When ThCr2Si2-type BaPd2As2 is calculated with DFT (PBE), the density is 7.580 g/cm³, the mean distance to the nearest neighbour is 2.772 Å, the lattice constant a is 4.528 Å, the lattice constant c is 10.68 Å and the mean distance from the Pd site to its 4 nearest neighbours is 2.590 Å. Experimentally, BaPd2As2 (I4/mmm) has a = 4.486, c = 10.315 Å (high-temperature form, ThCr2Si2 type).
We ran DFT (LDA) on NaSrTa2O6 (Cmmm) (biaxially strained by -1% in the (001) plane) and found that its longest distance from O to its first shell of neighbours is 2.002 Å and its strain normal to the (001) plane is 0.494 %.
We ran DFT (r2SCAN) on Hf3Nb2N5 (R-3m) ([1-100] axis strained uniaxially by -0.5%) and found that its volume is 11.2 Å³/atom.
When AlBNAs (P-6m2) (at a pressure of 4.5 GPa) is calculated with hybrid DFT (HSE06), the computed band gap is 0.00 eV.
We ran DFT (PBEsol) on Ga2Al2GeO8 (C2/m) ([001] axis strained uniaxially by +2%) and found that its volume is 10.3 Å³/atom.
We ran DFT (r2SCAN) on ordered In0.5Ga0.375Al0.125N (P3m1) and found that its lattice constant a is 3.353 Å, its lattice constant c is 21.96 Å, its density is 6.269 g/cm³, its mean distance to the nearest neighbour is 2.012 Å, its shortest distance from Ga to its first shell of neighbours is 1.930 Å and its longest distance from Ga to its first shell of neighbours is 2.028 Å.
When Na4SrTe2F2 (P4/mmm) is calculated with PET-MAD-S 1.6+D3(BJ) (machine-learned potential) (remark: without LO-TO splitting), the top optical phonon is 246 cm-1.
When NaH2As3O9 (P-1) (-0.5% biaxial strain in the (001) plane) is calculated with DFT (PBEsol), the lattice constant a is 7.211 Å, the lattice constant b is 7.523 Å, the lattice constant c is 7.958 Å, the density is 3.742 g/cm³, the mean distance to the nearest neighbour is 1.560 Å and the shortest distance from O to its first shell of neighbours is 1.014 Å. In experiments on NaH2As3O9 (P-1), a = 7.167, b = 7.575, c = 7.85 Å (diffraction structure determination, on the paper's own axes).
We ran rSCAN on BaAl2TiO6 (P4/mmm) (on the lattice of BaAl2HfO6) and found that its computed band gap is 0.56 eV.
When ordered Ge0.75Si0.25O2 (P2/m) (biaxially strained by +2% in the (100) plane) is calculated with HSE06@PBE, the computed band gap is 3.87 eV.
When ordered PtNiGe0.5Si1.5 (Pm) (biaxially strained by -2% in the (010) plane) is calculated with DFT (PBE), the volume is 14.0 Å³/atom.
We ran DFT (PBEsol) on AgCdN (P63/mmc) and found that its energy of formation is 0.88 eV/atom.
When Hf2TiN3 (C2/m) (C2/m order) is calculated with rVV10 (remark: doubtful: it includes the strain energy of another functional's geometry), the energy of formation is -1.75 eV/atom.
When GaP (F-43m) (on the lattice of GaAs) is calculated with PBE+D3(BJ) (remark: without LO-TO splitting), the top optical phonon is 306 cm-1. When unstrained GaP (F-43m) is measured, the highest zone-centre phonon is 364.8 cm⁻¹ (far-infrared ellipsometry).
We ran DFT (PBE) on PtGe (R-3m) and found that its volume is 22.5 Å³/atom. In experiments on PtGe (Pnma), the volume is 16.14 Å³/atom (diffraction).
When FePtPdNi (Pmmm) (at a pressure of 4 GPa) is calculated with EAM (force field), the volume is 12.6 Å³/atom.
When CoNi (Imma) is calculated with DFT (PBEsol), the density is 9.432 g/cm³, the mean distance to the nearest neighbour is 2.443 Å, the lattice constant a is 4.901 Å, the lattice constant b is 6.885 Å and the lattice constant c is 4.910 Å.
We ran DFT (LDA) on a sheet of ZrS2 (remark: without LO-TO splitting) and found that its top optical phonon is 349 cm-1.
When Zr5CuPb3 (P63/mcm) (at 0.5 GPa) is calculated with EAM (force field) (remark: doubtful: it relaxed to a cell whose proportions differ from the given one's by over 8%), the lowest optical phonon at the zone centre (negative if imaginary) is -51.98 cm⁻¹.
When CeIr3B2 (P6/mmm) is calculated with DFT (PBE) (remark: doubtful), the density of states within about 0.2 eV of the Fermi level is 0.830 states/eV per atom.
When CdHg2Se3 (P3m1) is calculated with mBJ, the computed band gap is 0.51 eV.
We ran PBE+rVV10L on Ba2GaTaO6 (P4/mmm) and found that its hole mass (harmonic mean over directions) is 1.432 m_e.
When ScPb2NbO6 (Pmm2) (ε = +1.6% along [010], all other strain components zero) is calculated with DFT (r2SCAN) (remark: doubtful), the hole mass (harmonic mean over directions) is 0.582 m_e.
When CoIr2Si6 (P-3m1) ([1-100] axis strained uniaxially by +2%) is calculated with DFT (r2SCAN), the density of states within about 0.2 eV of the Fermi level is 0.320 states/eV per atom.